Calculated properties

r2SCAN gives ScGaN₂ in R-3m, No. 166 a calculated band gap of 1.9 eV.

LDA predicts that SrCaRu₂O₆ in I-42m, No. 121 (external pressure of 12 GPa) has a calculated band gap of 0.0 eV.

HSE06@PBE predicts that HfGeSi2O8 in P2 has a calculated band gap of 5.6 eV.

r²SCAN+rVV10 predicts that CdHgSeTe in Pmm2 (remark: doubtful: so small a gap may close between the k-points) has a calculated band gap of 0.1 eV.

WC gives Y6ScInN8 in C2/m (+4.5% uniaxial strain along [100]) a calculated band gap of 0.4 eV.

PBE gives TiVZn₆ in P4/mmm, No. 123 (+0.5% uniaxial strain parallel to [110]) a calculated band gap of 0.0 eV.

LDA predicts that Ga₂ScAlO₆ in R3, No. 146 (R3 site ordering, fraction of unlike pairs = 88%) has a calculated band gap of 3.8 eV.

WC gives hafnium zirconate in P-4m2, No. 115 (same cell size and shape as HfTiO₄) a calculated band gap of 4.2 eV.

PBEsol gives Mn2Fe3Co3 in Pmm2 (+3.6% uniaxial strain along [100], other dimensions held) (remark: doubtful) a calculated band gap of 0.0 eV.

LDA predicts that Al₃InP₄ in P-43m, No. 215 (same cell size and shape as Al₃InAs₄) has a calculated band gap of 1.7 eV.

PW91 gives a sheet of TaWSe4 (+2% uniaxial strain in its plane, at right angles to a shortest lattice vector, other dimensions held) a calculated band gap of 0.0 eV.

AM05 predicts that scandium orthoaluminate in R-3c, No. 167 has a calculated band gap of 4.0 eV.

HSE06@PBE predicts that SnSiGe2O8 in P-1 has a calculated band gap of 3.8 eV.

PBE predicts that B1 lutetium monosulfide has a calculated band gap of 0.0 eV.

HSE06@PBE predicts that InGaP₂ in Pmn2₁, No. 31 ((001) in-plane biaxial strain of -2.25%) has a calculated band gap of 1.6 eV. Experimentally, unstrained Ga0.5In0.5P (alloy, F-43m) has a band gap of 1.98 eV.

HSE06@PBE predicts that Zr₃HfO₈ in P4/mmm, No. 123 (external pressure of 3 GPa) has a calculated band gap of 5.4 eV.

PBEsol gives Ta₅VC₄ in P-3m1, No. 164 a calculated band gap of 0.0 eV.

HSE06@PBE gives MgZn₂O₃ in P3m1, No. 156 (P3m1 site ordering, fraction of unlike pairs = 17%) a calculated band gap of 3.0 eV. In the lab, MgZn2O3 (alloy, P63mc) shows a band gap of 3.99 eV (film, optical transmission).

r²SCAN+D3(BJ) gives CuAl3 in P63/mmc a calculated band gap of 0.0 eV.

PBEsol predicts that Ge2SiN4 in Pm has a calculated band gap of 2.8 eV.

PBE predicts that HfZrTi₂O₈ in P-4m2, No. 115 ((110) biaxial strain, ε_∥ = -2.4%, ε_⊥ = 0) has a calculated band gap of 2.3 eV.

LDA predicts that sulvanite Cu3NbS4 in P-43m (+2% uniaxial strain along [001], other dimensions held) has a calculated band gap of 1.6 eV.

PBE predicts that potassium zinc trifluoride fluoroperovskite (-1.6% uniaxial strain parallel to [001]) has a calculated band gap of 3.7 eV.

HSE06@PBE predicts that baddeleyite-type hafnium dioxide ((001) in-plane biaxial strain of +1.2%) has a calculated band gap of 5.9 eV. When unstrained HfO2 (monoclinic, P21/c) is measured, the band gap is 5.7 eV.